DFT results

HSE06 hybrid DFT gives Mg2SnGeAs4 in I-4, tetragonal a volume of 26 Å³/atom.
r2SCAN+SOC predicts that WNb2Al in P4/mmm, tetragonal has a volume of 17 Å³/atom.
BLYP gives CdPb3Sn2S6 in Pm, monoclinic (at 1.5 GPa) a volume of 27 Å³/atom.
PET-MAD-S 1.6 (machine-learned potential) predicts that CdBe4S2Se3 in Imm2, orthorhombic has a volume of 18 Å³/atom.
rev-vdW-DF2 predicts that CdZn5SSe5 in Cm has a volume of 24 Å³/atom.
DFT-LDA gives TiPtHg in P4/nmm, tetragonal a volume of 17 Å³/atom.
optPBE-vdW gives SrSbAsO6 in P312, trigonal a volume of 14 Å³/atom.
HSE06 hybrid DFT predicts that Mo2Ni in I4/mcm, tetragonal has a volume of 14 Å³/atom.
PET-MAD-S 1.6 (machine-learned potential) gives YHfRuAg in P4mm, tetragonal a volume of 20 Å³/atom.
HSE06 hybrid DFT predicts that ordered Nb0.125Ta0.875 in P4/mmm, tetragonal has a volume of 18 Å³/atom.
DFT (PBEsol) gives TiCo2Ga in Fm-3m a volume of 12 Å³/atom. When it is measured, the volume is 12.50 Å³/atom (diffraction).
DFT (PBEsol) gives NaFeS3 in R-3 (-2% biaxial strain in the (0001) plane) a volume of 18 Å³/atom.
r2SCAN meta-GGA predicts that In4NPAs2 in P3m1, trigonal has a volume of 24 Å³/atom.
DFT (PBEsol) gives AuInSn in P4/nmm, tetragonal a volume of 23 Å³/atom.
r2SCAN meta-GGA predicts that HfZrPb in P4/nmm, tetragonal has a volume of 23 Å³/atom.
DFT (PBEsol) gives HfTiSi in P-62m, hexagonal a volume of 17 Å³/atom.
r2SCAN meta-GGA predicts that SnHg2Zn2Te5 in R3m, rhombohedral has a volume of 34 Å³/atom.
DFT (PBEsol) predicts that BeMg3Te3S in Cm has a volume of 27 Å³/atom.
r2SCAN meta-GGA gives La4Mg3Ga in R-3m, rhombohedral a volume of 30 Å³/atom.
DFT-LDA gives auric oxide (Au2O3) in Fdd2, orthorhombic a volume of 13 Å³/atom. Experimentally, it has a volume of 12.95 Å³/atom (diffraction).
DFT-LDA predicts that Co2Ge2Si in P-3m1, trigonal has a volume of 12 Å³/atom.
MS-B86bl gives Pb2Si3C3 in Pm, monoclinic a volume of 16 Å³/atom.
r2SCAN meta-GGA predicts that Ba3FeBi2O9 in P-3m1, trigonal (at 1.5 GPa) has a volume of 15 Å³/atom.
HSE06 hybrid DFT predicts that epsilon-Ag3Sn in Pmmn, orthorhombic (under uniaxial strain of -1.5% in the [010] direction) has a volume of 19 Å³/atom. Experiment gives unstrained Ag3Sn (Pmmn) a volume of 18.49 Å³/atom (diffraction).
r2SCAN+D3(BJ) gives YGeTe3 in P-31m a volume of 34 Å³/atom.
HSE06 hybrid DFT gives IrGe2 in Fm-3m, cubic a volume of 17 Å³/atom.
r2SCAN meta-GGA gives RbAu3Si in R3m (+1.5% biaxial strain in the (11-20) plane) a volume of 24 Å³/atom.
PBEsol+D3(BJ) predicts that Cs2SrCl4 in I4/mmm has a volume of 36 Å³/atom.
B3PW91 gives HfSiO4 in I41/amd (+1% uniaxial strain along [001]) a volume of 11 Å³/atom. Experimentally, unstrained HfSiO4 (I41/amd) has a volume of 10.73 Å³/atom (diffraction).
MACE-MPA-0 (machine-learned potential) gives TiZrZn2 in Fm-3m a volume of 17 Å³/atom.
r2SCAN meta-GGA gives Ag2PdSn in P4/mmm, tetragonal a volume of 18 Å³/atom.
MS-PBEl gives MgInGa4Se8 in F-43m, cubic a volume of 24 Å³/atom.